Computed values

Crystal & Space group & System & Functional & Remark & Result & experiment \\
\hline
NiCo$_{2}$SiGe & #156 & - & DFT (PBEsol) & - & E$_{f}$ -0.4 eV atom⁻¹ & - \\
ZrTiSe$_{4}$ & #10 & - & PBE+D2 & - & calculated E$_{g}$ 0.0 eV & - \\
SnPtS$_{4}$ & #12 & 2D form, 1L & PBE0@PBE & - & calculated E$_{g}$^dir 3.226 eV & - \\
MgZnO2 & R-3m & (11-20) surface, 8.9 Å film & DFT (PBE) & - & electron affinity (EA) 3.4 eV & - \\
Li$_{2}$FeP$_{2}$S$_{6}$ & #149 & - & DFT (PBEsol) & - & calculated largest gap near E$_{F}$ 0.453 eV; calculated HOMO-LUMO gap 0.000 eV & - \\
ZrTiN2 & C2/m & (010) surface, 9.3 Å film & DFT (PBEsol) & - & average DOS within approximately ±0.2 eV of the Fermi level 0.341 states/eV per atom & - \\
GeSe$_{2}$ & - & Al$_{Ge}$ defect in a sheet, 8.33% Al-doped & DFT-LDA & - & workfunction 4.7 eV & - \\
NiAg & P-6m2 & (11-20) surface, 6.7 Å film & DFT (r2SCAN) & doubtful & average DOS within approximately ±0.2 eV of the Fermi level 0.684 states/eV per atom; highest spin moment of any atom 0.789 μB & - \\
Ge$_{2}$SbAlTe$_{5}$ & #156 & Li$_{i}^{0}$ defect, simulation box of 36 atoms & DFT-LDA & - & calculated HOMO-LUMO gap 0.000 eV & - \\
Cu$_{2}$Ag$_{2}$SO & #35 & - & hybrid DFT (HSE06) & - & calculated E$_{g}$ 1.9 eV & - \\
BAs & #119 & at a (001) biaxial strain of -0.8% & PBE0 & - & calculated largest gap near E$_{F}$ 2.486 eV; calculated HOMO-LUMO gap 2.486 eV & unstrained BAs (zincblende, F-43m): band gap = 1.82 eV \\
SnSiGe$_{2}$ & #156 & Al$_{Sn}$ defect, substitution level 1/9 & PET-OMAD-S (machine-learned potential) & - & substitution energy E$_{sub}$ 0.1 eV & - \\
InAlPSb & #160 & V$_{Al}^{0}$ defect, 28-atom supercell, referenced to the pure elements & DFT (r2SCAN) & doubtful & ΔE$_{f}$ 3.3 eV & - \\
NbTe4 & P4/mcc & - & DFT (PBE) & - & average volume per atom 30 Å^3/atom & volume = 28.88 Å³/atom (diffraction) \\
YAl2 & Fd-3m & neutral Al vacancy, 24-atom cell, Y-rich & MACE-MPA-0 (machine-learned potential) & - & ΔE$_{f}$ 0.9 eV & - \\
LaRu$_{2}$As$_{2}$ & #139 & (100) facet, 4.2 Å slab & DFT (PBEsol) & - & mean distance to the closest neighbouring atom 2.511 angstrom; slab thickness d between the centres of the outermost atoms 2.906 angstrom; minimum distance between any two atoms 2.402 angstrom & - \\